- GaAl3As4 (space group Amm2), +3% uniaxial strain along [100]: r2SCAN+D3(BJ)-ATM (remark: without LO-TO splitting) highest zone-center phonon 382 cm⁻¹
- InTaO4 (space group I41/amd): PET-OMAD-S (machine-learned potential) (remark: without LO-TO splitting) highest zone-center phonon 875 cm⁻¹; vs measured: InTaO4 (P2/c): highest zone-centre phonon 829 cm⁻¹ (powder, Raman scattering)
- LaY (space group P-6m2, no. 187), at 4 GPa: DFT (PBE) (remark: without LO-TO splitting) highest zone-center phonon 111 cm⁻¹
- ordered Cd0.5Zn0.5O (space group P-4m2, no. 115), +0.75% axial strain in the [100] direction: PET-MAD-S 1.6 (machine-learned potential) (remark: without LO-TO splitting) highest zone-center phonon 499 cm⁻¹
- TiMo2 (space group I4/mmm): PET-OMAD-S (machine-learned potential) (remark: without LO-TO splitting) highest zone-center phonon 275 cm⁻¹
- CsCl-type AlRu: DFT (PBE) (remark: without LO-TO splitting) highest zone-center phonon 308 cm⁻¹
- B1 AgCl, under biaxial strain of +1% in the (001) plane, other dimensions fixed: DFT (LDA) (remark: without LO-TO splitting) highest zone-center phonon 132 cm⁻¹; vs measured: unstrained AgCl (Fm-3m): highest zone-centre phonon 119 cm⁻¹ (25 K, far-infrared reflection)
- cubic I3PbRb: AM05 (remark: without LO-TO splitting) highest zone-center phonon 62 cm⁻¹
- ordered Cd0.5Zn0.5Cl2, 2D form, biaxial strain ε∥ = +2.4%: DFT (PBE) (remark: without LO-TO splitting) highest zone-center phonon 233 cm⁻¹
- wurtzite Si0.5Ge0.5 (space group P6_3mc, no. 186), under biaxial strain of +2.4% in the (10-10) plane, other dimensions fixed: Tersoff (force field) (remark: without LO-TO splitting) highest zone-center phonon 427 cm⁻¹; vs measured: Si0.5Ge0.5 (diamond-type random alloy, Fd-3m): highest zone-centre phonon 490 cm⁻¹ (film, 300 K, Raman scattering)
- Cu2AgZn (space group Fm-3m): DFT (PBE) (remark: without LO-TO splitting) highest zone-center phonon 187 cm⁻¹
- AlGaIn3N2Sb3 (space group Cm, no. 8): SevenNet-l3i5 (machine-learned potential) (remark: doubtful: it relaxed to a cell whose proportions differ from the given one's by over 8%; without LO-TO splitting) highest zone-center phonon 551 cm⁻¹
- WS2, sheet, +3.2% uniaxial strain in its plane, at right angles to a shortest lattice vector: DFT (PBE) (remark: without LO-TO splitting) highest zone-center phonon 419 cm⁻¹
- PtCoNi6 (space group R-3m): SevenNet-l3i5 (machine-learned potential) (remark: without LO-TO splitting) highest zone-center phonon 251 cm⁻¹
- O6PbSc2Sn (space group R-3, no. 148): DFT (PBE) (remark: without LO-TO splitting) highest zone-center phonon 646 cm⁻¹
- AlPd3 (space group Pm-3m, no. 221): PET-OMat-S (machine-learned potential) (remark: without LO-TO splitting) highest zone-center phonon 225 cm⁻¹
- TiP-type ZrAs (space group P63/mmc): DFT (r2SCAN) (remark: without LO-TO splitting) highest zone-center phonon 260 cm⁻¹
- chalcopyrite AgInSe2 (space group I-42d, no. 122), under biaxial strain of +2% in the (001) plane, other dimensions fixed: DFT (LDA) (remark: without LO-TO splitting) highest zone-center phonon 198 cm⁻¹; vs measured: unstrained AgInSe2 (I-42d): highest zone-centre phonon 219 cm⁻¹ (single crystal, polarised far-infrared reflectivity at room temperature)
- InSbSe2Te (space group R3m, no. 160): PBEsol+D3 (remark: without LO-TO splitting) highest zone-center phonon 192 cm⁻¹
- MoSe2, 2D form, uniaxial strain εxx = +0.5%, x ∥ shortest lattice vector: DFT (PBE) (remark: without LO-TO splitting) highest zone-center phonon 344 cm⁻¹
- CoRhRu2 (space group Pmm2, no. 25): PET-OMat-S (machine-learned potential) (remark: not the ground state; without LO-TO splitting) highest zone-center phonon 253 cm⁻¹
- AlTi3 (space group P6_3/mmc, no. 194), under biaxial strain of -2.25% in the (0001) plane, other dimensions fixed: DFT (r2SCAN) (remark: without LO-TO splitting) highest zone-center phonon 350 cm⁻¹
- CaCeFe2O6 (space group R32, no. 155): CHGNet 0.3.0 (machine-learned potential) (remark: without LO-TO splitting) highest zone-center phonon 624 cm⁻¹
- hexagonal NiSb: PET-MAD-S 1.6 (machine-learned potential) (remark: without LO-TO splitting) highest zone-center phonon 257 cm⁻¹
- rhombohedral GeTe, +1.5% axial strain in the [11-20] direction: DFT (PBEsol) (remark: without LO-TO splitting) highest zone-center phonon 117 cm⁻¹; vs measured: unstrained GeTe (rhombohedral ferroelectric, R3m): highest zone-centre phonon 127 cm⁻¹ (Raman scattering)
- rock-salt AgF (space group Fm-3m, no. 225): PET-MAD-S 1.6 (machine-learned potential) (remark: without LO-TO splitting) highest zone-center phonon 202 cm⁻¹; vs measured: zone-centre TO phonon 5.1 THz, or 170 cm⁻¹ (NaCl structure)
- ordered LiCl0.75Br0.25 (space group Cmmm, no. 65), -1% axial strain in the [100] direction: revPBE (remark: without LO-TO splitting) highest zone-center phonon 379 cm⁻¹
- half-Heusler GeHfPt: PET-OMat-S (machine-learned potential) (remark: without LO-TO splitting) highest zone-center phonon 172 cm⁻¹
- B11 AgZr (space group P4/nmm, no. 129), -0.5% biaxial strain parallel to (100): DFT (PBEsol) (remark: without LO-TO splitting) highest zone-center phonon 215 cm⁻¹
- C2SiW (space group P6_3mc, no. 186), -3% biaxial strain parallel to (0001): MACE-MPA-0 (machine-learned potential) (remark: without LO-TO splitting) highest zone-center phonon 776 cm⁻¹
- zinc-blende BP (space group F-43m, no. 216), -3% axial strain in the [111] direction: DFT (PBEsol) (remark: without LO-TO splitting) highest zone-center phonon 851 cm⁻¹; vs measured: unstrained BP (zinc blende, F-43m): highest zone-centre phonon 794 cm⁻¹ (300 K, Raman scattering)
- CoAl2 (space group P-3m1): EAM (force field) (remark: doubtful: it relaxed to a cell whose proportions differ from the given one's by over 8%; without LO-TO splitting) highest zone-center phonon 285 cm⁻¹